{"compound": "PdNiZn2", "space_group": "Pmmm", "method": "optB86b-vdW", "cell volume per atom [Å^3/atom]": 13}
{"compound": "NaCl-type stannous sulfide", "method": "rSCAN", "cell volume per atom [Å^3/atom]": 24, "experiment": "volume = 24.39 Å³/atom (diffraction)"}
{"compound": "C1 O4 Si1", "space_group": "P2_1", "method": "DFT-PBEsol", "cell volume per atom [Å^3/atom]": 11}
{"compound": "SnSiO4", "space_group": "F-43m", "method": "DFT-PBE", "cell volume per atom [Å^3/atom]": 23}
{"compound": "hexagonal moly disilicide", "system": "+1% (0001) biaxial strain", "method": "DFT-r2SCAN", "cell volume per atom [Å^3/atom]": 14, "experiment": "unstrained MoSi2 (I4/mmm): volume = 13.42 Å³/atom (diffraction)"}
{"compound": "Br2 O2 Sr1 Zr1", "space_group": "P4mm", "method": "PBE+rVV10L", "cell volume per atom [Å^3/atom]": 21}
{"compound": "calcium orthosilicate", "space_group": "P2_1/c", "system": "-1.5% uniaxial strain parallel to [100]", "method": "MACE-MPA-0+D3(BJ) (machine-learned potential)", "cell volume per atom [Å^3/atom]": 14, "experiment": "unstrained Ca2SiO4 (P21/c): volume = 12.32 Å³/atom (diffraction)"}
{"compound": "Mg1 O4 Zn3", "space_group": "P3m1", "system": "-2.4% (0001) biaxial strain", "method": "DFT-PBEsol", "cell volume per atom [Å^3/atom]": 12}
{"compound": "NbN", "space_group": "Fm-3m", "method": "DFT-PBE", "cell volume per atom [Å^3/atom]": 11, "experiment": "volume = 10.50 Å³/atom (diffraction)"}
{"compound": "Cs2 O12 Sr1 V4", "space_group": "P4/mmm", "system": "+3% uniaxial strain parallel to [001]", "method": "DFT-PBEsol", "cell volume per atom [Å^3/atom]": 19, "experiment": "unstrained Cs2 O12 Sr1 V4 (P4/mmm): volume = 18.41 Å³/atom (diffraction)"}
{"compound": "barium metatitanate", "space_group": "Amm2", "system": "-2.4% (001) biaxial strain", "method": "AM05", "cell volume per atom [Å^3/atom]": 12, "experiment": "unstrained BaTiO3 (Amm2): volume = 12.85 Å³/atom (diffraction)"}
{"compound": "In2GaAlO4", "space_group": "P-3m1", "method": "DFT-PBE", "cell volume per atom [Å^3/atom]": 13}
{"compound": "Al1 As1 S4", "space_group": "Cmmm", "method": "DFT-PBEsol", "cell volume per atom [Å^3/atom]": 19}
{"compound": "Si1 Sn1", "space_group": "P6_3mc", "method": "GFN1-xTB (tight binding)", "cell volume per atom [Å^3/atom]": 28}
{"compound": "Mg2AsCl", "space_group": "R3m", "system": "+3% biaxial strain in the (0001) plane", "method": "PET-OMat-S+D3(BJ) (machine-learned potential)", "cell volume per atom [Å^3/atom]": 26}
{"compound": "In1 N7 Sc6", "space_group": "Immm", "method": "PET-MAD-S 1.6 (machine-learned potential)", "cell volume per atom [Å^3/atom]": 11}